First-principles data

ordered In0.8Ga0.2N (space group I4/m, #87), +0.8% uniaxial strain along [100] by DFT-LDA (remark: doubtful: the gap is so narrow that the bands may be crossed or inverted) => calculated band-gap energy 0.13 eV; vs experimental value: In0.8Ga0.2N (alloy, P63mc): band gap 0.98 eV (film, 10 K, photoluminescence)
NpAsS (space group P4/nmm, #129) by DFT-LDA => average volume per atom 18.6 Å³/atom
Pt2YGe2 (space group P4/nmm, #129), at 9 GPa by WC => density of states N(E) averaged over approximately EF ± 0.2 eV 0.448 states/eV per atom
Au2MnLi (space group Fm-3m, #225), spins up-up-down-down by WC (remark: doubtful) => energy relative to the ferromagnetically initialized state 25.21 meV per Mn atom
GaAlLi2K4P4 (space group I222, #23), +1.5% biaxial strain in the (001) plane, other dimensions held by HSE06 hybrid DFT => calculated band-gap energy 2.35 eV
Bi2ZrSb (space group Cmc21, #36) by HSE06 hybrid DFT => density of states N(E) averaged over approximately EF ± 0.2 eV 0.467 states/eV per atom, Voigt–Reuss–Hill shear modulus 40.10 GPa, E_Hill 101.5 GPa, Poisson's ratio from the Hill-averaged bulk and shear moduli 0.265, longitudinal wave speed cL in a polycrystal 3.565 km/s, polycrystalline transverse sound velocity 2.016 km/s
NbYCN (space group P-6m2, #187) by rVV10 => density of states N(E) averaged over approximately EF ± 0.2 eV 0.423 states/eV per atom
TiLu3O (space group Pm-3m, #221) by r2SCAN meta-GGA (remark: doubtful: the run may have ended in a false, metastable or unconverged electronic or spin state) => magnetic moment 0.00 μ_B/atom
tetragonal spinel V2ZnO4, at 6 GPa by DFT (PBEsol) => relative volume change -2.834 %
Al4NiRh3 (space group P4/mmm, #123) by HSE06 hybrid DFT => average volume per atom 12.8 Å³/atom
IrTe6Br3 (space group R-3c, #167), +1.5% uniaxial strain along [0001], other dimensions held by HSE06@PBE => calculated band-gap energy 1.50 eV
cesium hexafluorobromate(V) (space group R-3m, #166), on the lattice of CsClF6 by SCAN0 => calculated direct gap Eg,dir 6.287 eV, median of the energy distribution of optical transitions 9.959 eV
ULi2Te3 (space group C2/m, #12) by PBEsol+U+SOC => highest spin moment of any atom 2.008 μB, maximum on-site orbital magnetic moment (absolute value) 3.325 μB
BiScTe (space group P4/nmm, #129) by DFT (PBEsol) => average volume per atom 26.4 Å³/atom
Mn2Ti7 (space group C2/m, #12), +1.6% biaxial strain in the (001) plane by r2SCAN meta-GGA => a-axis length 10.24 Å, lattice constant b 3.089 Å, lattice constant c 9.497 Å, ρ_calc 5.211 g/cm3, average nearest-neighbor distance 2.547 Å, d_min(Ti–first shell) 2.505 Å
Pd5PbAs (space group P4/mmm), -1.6% biaxial strain in the (001) plane by DFT (PBEsol) => reflectance (589 nm) 64.06 %, n(589 nm) 2.968, extinction coefficient at 589 nm 4.158, n(193 nm) 1.529, extinction coefficient at 193 nm 1.767
Cu2GeSe3 (space group Cmc21) by N12-SX => calculated direct gap Eg,dir 0.871 eV; vs experimental value: Cu2GeSe3 (Imm2): band gap 0.78 eV (direct)
neptunium monoselenide (space group Pm-3m, #221) by MS1 => formation energy from the elements -0.59 eV per atom
HgCd2Mg3Te6 (space group Cm, #8), -1.5% uniaxial strain along [100] by DFT-LDA => calculated band-gap energy 1.00 eV
ordered CdS0.2Te0.8 (space group Imm2, #44) by DFT (PBEsol) => Voigt–Reuss–Hill shear modulus 14.63 GPa, E_Hill 39.55 GPa, Poisson's ratio from the Hill-averaged bulk and shear moduli 0.351, longitudinal wave speed cL in a polycrystal 3.341 km/s, polycrystalline transverse sound velocity 1.600 km/s
CsSiN (space group P4/nmm, #129) by DFT (PBEsol) => calculated direct gap Eg,dir 2.582 eV
Hf3Si4C2Ge5 (space group R3m, #160) by TASK => density of states N(E) averaged over approximately EF ± 0.4 eV 0.359 states/eV per atom
GaAgP2Se6 (space group P-31c, #163), +1% biaxial strain in the (0001) plane, other dimensions held by r2SCAN+D3(BJ) (remark: doubtful) => direction-averaged hole mass mh (harmonic mean) 0.951 m₀
Sb3Al2P3As2 (space group R3m) by DFT-LDA => density of states N(E) averaged over approximately EF ± 0.2 eV 0.296 states/eV per atom
PdCu2F5 (space group C2/m), on the lattice of PdAg2F5 by r2SCAN meta-GGA (remark: doubtful: the average over energy may be far from the value at the Fermi level itself, and can even change the other way) => density of states N(E) averaged over approximately EF ± 0.2 eV 0.469 states/eV per atom
Pb3ZnTaNbO9 (space group P3m1) by r2SCAN meta-GGA (remark: doubtful) => effective mass of electrons 0.51 m₀
BaLiTeF (space group P4/nmm, #129) by PET-MAD-S 1.6+D3(BJ) (machine-learned potential) => Voigt–Reuss–Hill shear modulus 25.62 GPa, E_Hill 63.35 GPa, elastic stiffness coefficient c11 85.31 GPa, elastic stiffness coefficient c12 14.58 GPa, elastic stiffness coefficient c13 28.18 GPa, elastic stiffness coefficient c33 51.95 GPa
Ni5CrP (space group P4/mmm, #123) by OFR2 (remark: doubtful: it includes the strain energy of another functional's geometry) => formation energy from the elements -0.22 eV per atom
NiCoPt (space group P3m1, #156) by DFT (PBEsol) => average volume per atom 12.3 Å³/atom
Ga2CaSe2Te2 (space group Cccm, #66), +3.6% biaxial strain in the (001) plane, other dimensions held by B3LYP => calculated band-gap energy 2.15 eV
Ca2TeF2 (space group P-3m1, #164) by DFT (PBEsol) => effective mass of electrons 0.53 m₀
barium hexafluoroiridate(IV) (space group R-3m, #166), +3% uniaxial strain along [11-20] by AM05 => density of states N(E) averaged over approximately EF ± 0.2 eV 0.939 states/eV per atom, near-EF spin polarization -96.47 %, highest spin moment of any atom 0.680 μB